Simulation summary

## HfVC (No. 69)
DFT (PBEsol) results
volume per atom: 11.9 Å^3/atom

## Ba2CuO2F (No. 166)
vdW-DF-cx results
volume per atom: 21.5 Å^3/atom

## Pb3Cd2S2Se3 (R3m)
DFT-LDA results
volume per atom: 23.9 Å^3/atom

## Sn3Ge8Si (No. 156)
DFT-LDA results
volume per atom: 24.3 Å^3/atom

## CS14 (No. 166), pressurized to 4.5 GPa
r²SCAN+D4 results
volume per atom: 20.9 Å^3/atom
experiment: CS14 (R-3m) at ambient pressure: volume 25.30 Å³/atom (diffraction)

## Pb2Zn2S3Te (No. 160)
hybrid DFT (HSE06) results
volume per atom: 28.3 Å^3/atom

## CaCu2As2 (No. 139)
DFT (PBEsol) results
volume per atom: 17.4 Å^3/atom

## Ba2LaRuO6 (No. 2), +1% biaxial strain parallel to (100)
r²SCAN+rVV10 results
remark: not the ground state
volume per atom: 15.7 Å^3/atom
experiment: unstrained Ba2LaRuO6 (P-1): volume 15.59 Å³/atom (diffraction)

## Nb6WZn (No. 139)
DFT (PBEsol) results
volume per atom: 16.9 Å^3/atom

## In4NP3 (No. 8)
DFT (r2SCAN) results
volume per atom: 22.9 Å^3/atom

## GeSi2 (I-4m2), -1% biaxial strain in the (001) plane
SCAN results
volume per atom: 20.6 Å^3/atom

## Ti3S3Se2Te (R3)
r²SCAN+D3(BJ) results
volume per atom: 21.5 Å^3/atom

## Sr4AuGa (No. 123)
r²SCAN+SOC results
volume per atom: 36.8 Å^3/atom

## Ti3WPd2 (No. 65), pressurized to 4.5 GPa
HSE12s+SOC results
volume per atom: 15.2 Å^3/atom

## Ti5TaAl2C4 (No. 156)
HSE12s results
volume per atom: 12.5 Å^3/atom

## Cs3KAu2P2 (No. 6)
DFT (r2SCAN) results
volume per atom: 33.7 Å^3/atom

## HgSc2Se4 (No. 111)
revTPSS results
volume per atom: 29.5 Å^3/atom

## TaCr2Mn (F-43m)
N12 results
volume per atom: 12.5 Å^3/atom

## Al5As2Sb3 (I-4m2), +1% biaxial strain in the (001) plane
PET-OMAD-S+D3(BJ) (machine-learned potential) results
volume per atom: 25.9 Å^3/atom

## Pb7S2Se2Te3 (No. 12)
DFT (r2SCAN) results
volume per atom: 30.9 Å^3/atom

## LaNbO4 (No. 141)
AM05 results
volume per atom: 16.4 Å^3/atom
experiment: LaNbO4 (C2/c): volume 13.85 Å³/atom (diffraction)

## HfNbTa2Ge2 (Cmcm), at 2.5 GPa
PET-MAD-S 1.6 (machine-learned potential) results
volume per atom: 17.4 Å^3/atom

## ordered In0.5Ga0.5Sb (No. 26)
DFT (PBEsol) results
volume per atom: 31.5 Å^3/atom

## Sr2CaInN (No. 123)
hybrid DFT (HSE06) results
volume per atom: 27.8 Å^3/atom